Simulation summary

## PZT 50/50 (Pb₂ZrTiO₆) [Pmm2], -3% uniaxial deformation along [010]
DFT-PBEsol results
calculated band gap: 2.26 eV

## In4N3As [Pmm2], at 5 GPa
DFT-PBEsol results
calculated band gap: 0.00 eV

## ottemannite tin sesquisulfide, +3% (010) biaxial strain
HSEsol results
calculated band gap: 1.28 eV
expt.: unstrained Sn2S3 (Pnma): band gap 1.15 eV (powder, optical measurement)

## TaHfN₂ [P6̄m2], +1% uniaxial deformation along [0001]
DFT-PBE results
calculated band gap: 0.00 eV

## AlN [P-6m2]
AM05 results
remark: doubtful: the gap is so narrow that the bands may be crossed or inverted
calculated band gap: 0.03 eV
expt.: AlN (P63mc): band gap 6.02 eV (298 K, direct)

## Zn₃CdO₄ [Amm2], at the lattice parameters of MgZn₃O₄
rSCAN results
calculated band gap: 0.79 eV
expt.: Zn3CdO4 (alloy, P63mc): band gap 2.46 eV (film, near-band-edge luminescence)

## Zn₄S₃O [Cm], +2.4% (010) biaxial strain
HSE06@PBE results
calculated band gap: 1.57 eV

## SrCaTe2 [R-3m]
HSE06@PBE results
calculated band gap: 2.23 eV

## ZnCdF₄ [Cmmm]
GW (G0W0 from PBE) results
calculated band gap: 6.04 eV

## Ga₃AlO₆ [Cm], uniaxial ε_[001] = +2%, ε_⊥ = 0
DFT-PBE results
calculated band gap: 2.24 eV
expt.: Al0.5Ga1.5O3 (alloy, monoclinic beta, C2/m): band gap 5.15 eV (film, XPS energy loss onset)

## rock-salt titanium carbide [Fm3̄m], +1% uniaxial deformation along [001]
DFT-PBEsol results
calculated band gap: 0.00 eV

## cubic barium fluoride
GW (G0W0 from PBE) results
calculated band gap: 9.45 eV
expt.: band gap 10.5 eV